| Compound | Space group | System | experimental value | Theory | Remark | Result |
|---|---|---|---|---|---|---|
| ordered In₀.₇₅Al₀.₂₅As₀.₅Sb₀.₅ | No. 156 | - | - | PET-OMat-S (machine-learned potential) | - | Voigt–Reuss–Hill shear modulus 19.55 GPa; VRH Young's modulus 50.89 GPa; elastic modulus C11 67.34 GPa; elastic modulus C12 32.37 GPa; elastic modulus C13 24.99 GPa; elastic modulus C33 86.98 GPa |
| Hf1 Mo1 N3 Ti1 | No. 164 | - | - | DFT-LDA | doubtful: it includes the strain energy of another functional's geometry | E_form -1.6 eV per atom |
| Ag3 Hf2 Ti1 Zr6 | No. 65 | - | - | r²SCAN | - | density of states within about 0.4 eV of the Fermi energy 0.829 states/eV per atom |
| WTaGe2Si2 | Amm2 | - | - | PET-OMat-S (machine-learned potential) | - | volume per atom 15 Å³ per atom |
| ordered Mg₀.₅Cd₀.₅SiP₂ | No. 82 | - | - | r²SCAN | - | bulk modulus 82 GPa |
| Al1 Hf1 Se1 | No. 129 | - | - | HSE | - | density of states within about 0.2 eV of the Fermi energy 0.248 states/eV per atom |
| Mn2GaB6 | R-3m | on the lattice of Al2GaB6 | - | HSE | - | density of states within about 0.2 eV of the Fermi energy 0.171 states/eV per atom; near-EF spin polarization 10.25 %; largest atomic spin magnetic moment 3.999 μ_B |
| Ag2 Be1 Ge1 S4 | No. 121 | lattice parameters set to BeAg₂SnS₄ values | - | DD-r2SCANH+SOC | - | calculated direct band gap 2.003 eV |
| F3 K2 Na1 | No. 139 | - | - | DFT-LDA | - | E_form -3.1 eV per atom |
| FeB-type TiSi | Pnma | +0.5% biaxial strain in the (001) plane | - | SevenNet-l3i5 (machine-learned potential) | - | volume per atom 15 Å³ per atom |
| SC16 GaAs | - | +1% strain applied along the [001] axis | unstrained GaAs (F-43m): highest zone-centre phonon 269.1 cm⁻¹ (polycrystal, 295 K, micro-Raman) | GGA-PBEsol | without LO-TO splitting | top zone-centre optical mode 247 cm⁻¹ |
| LiBaBi | P-6m2 | - | - | r²SCAN | - | effective mass of electrons 0.12 m₀ |
| As3 In7 Sb4 | No. 160 | - | - | GGA-PBEsol | - | E_form -0.1 eV per atom |
| AgCu2Al | I4/mmm | - | - | HSE | - | density of states within about 0.2 eV of the Fermi energy 0.261 states/eV per atom; average vF 11.85 10⁵ m/s |
| BaCaAu2Zn2 | P-3m1 | - | - | r²SCAN | - | lowest zone-centre optic mode frequency (negative when imaginary) 55.82 cm⁻¹ |
| Co2 Hf3 In3 | No. 189 | - | - | r²SCAN | without LO-TO splitting | top zone-centre optical mode 211 cm⁻¹ |